Simulation summary

Compound  Symmetry  Case  experiment  Functional  Remark  Theoretical VBM–CBM gap [eV]
Ba5Zn4Ga(101)  P4/mmm, #123  11.7 Å film  -  r2SCAN meta-GGA  -  0.00
Ta2Ru3IrAl2(110)  P4mm, #99  10.8 Å film  -  r2SCAN+SOC  -  0.00
KAuSe(010)  Cmcm, #63  8.1 Å film  -  DFT (PBEsol)  -  2.02
Cs2AuAs  Cmcm, #63  -  -  HSE06 hybrid DFT  -  1.51
CaPd2Au4  I4/mmm, #139  -  -  DFT (PBEsol)  -  0.00
TaPtTe5  Cmcm  sheet, 1 layer  -  DFT-LDA  -  0.00
TiNb2C  P63/mmc, #194  -  -  HSE06 hybrid DFT  -  0.00
Ag2SnTe3  Cmc21  (100) surface, 20.2 Å film  bulk Ag2SnTe3 (phase not stated): band gap 0.08 eV (thermal gap, transport)  HISS  -  1.23
Zr4PtCu(110)  P4/mmm, #123  4.6 Å film  -  HSE06 hybrid DFT  -  0.00
orthorhombic YVO3(100)  -  5.6 Å film  bulk YVO3 (orthorhombic perovskite, G-type spin and C-type orbital order, Pnma): band gap 1.5 eV (single crystal, 10 K, reflectivity with Kramers-Kronig analysis)  HSE06 hybrid DFT  -  2.45
Pd8Cu(110)  I4/mmm, #139  17.3 Å film  -  r2SCAN+SOC  -  0.00
MgLaPd2Ge2  -  (10-10)-oriented film, about 8 Å thick (on the ordered crystal's own axes), with Pt for the outermost Pd  -  HISS+SOC  -  0.00
CaZrP  P4/nmm  (100) surface, 6.2 Å film  -  DFT-LDA  -  0.00
V2NiCu(110)  P4/mmm, #123  3.5 Å film  -  HSE06 hybrid DFT  -  0.00
La2RhPtP2  P-6m2  (11-20) surface, 4.1 Å film  -  GAM  -  0.00
RbNbCl6  R-3m  (11-20) surface, 4.8 Å film  -  HSE12s  -  3.70
Mn3PtS8  R-3m, #166  2D form, 1 layer  -  DFT-LDA  doubtful: the gap is so narrow that the bands may be crossed or inverted  0.04
Pb4SnS2Se3(010)  Cm, #8  6.4 Å film  -  DFT (PBEsol)  -  0.40
Hg2ZnSe3  P3m1, #156  -  -  PBEsol+D3(BJ)  -  0.00
Co4As3PS4  Cm, #8  -  -  evGW@r2SCAN  doubtful  1.24
VRu3Si2  P4/mmm  (110) surface, 6.2 Å film  -  HSE06 hybrid DFT  -  0.00
CoCr2Te4(110)  C2/m, #12  11.2 Å film  -  PBEsol+DMFT  -  0.00
Mg2LaY2(001)  Cmcm, #63  8.2 Å film  -  DFT (PBEsol)  -  0.00
Sn2SbSe4(100)  Fdd2, #43  3.5 Å film  -  HSE06 hybrid DFT  -  0.00